[r2SCAN+rVV10] SnSb2Te4 [R-3m], at 6 GPa: volume = 29.0 Å³ per atom [lab value: SnSb2Te4 (R-3m) at ambient pressure: volume 31.94 Å³/atom (diffraction)]
[MS-B86bl] Tl4Bi3Sb [I4/mmm]: volume = 30.5 Å³ per atom